LaNi3 in R-3m, (0001) face
functional: RPBE
N adsorption energy (RPBE): -0.87 eV

defect chalcopyrite mercury indium selenide
functional: HSE06+D3
volume: 27.5 Å³/atom
measured: volume = 28.00 Å³/atom (diffraction)

ZrN/HfO2 (1.8 nm)/SiO2 (0.7 nm) stack with 1 Zr in the cap plane, 3 N in the O plane and 4 Hf in the contact plane
functional: LDA
threshold voltage: 0.00273 V
Φ_m,eff: 4.21 eV
work of separation W_sep: 8.07 J m-2

NaRa3SbO6 in Cmcm
functional: DFT-r2SCAN
ΔE_f: -2.31 eV/atom

AgBiP2S6 in P-1
functional: HSE06+D3
magnetic moment: 0.00 μB/atom

plumbous fluoride in Fm-3m
functional: DD-r2SCANH with spin-orbit coupling
calculated E_gap: 6.87 eV
measured: band gap = 5.0 eV (cubic)

Sr2MnIrGe2 in P-4m2
functional: DFT-r2SCAN
magnetic moment: 0.50 μB/atom

ThTa9 in P4/nmm
functional: DFT-r2SCAN
volume: 19.4 Å³/atom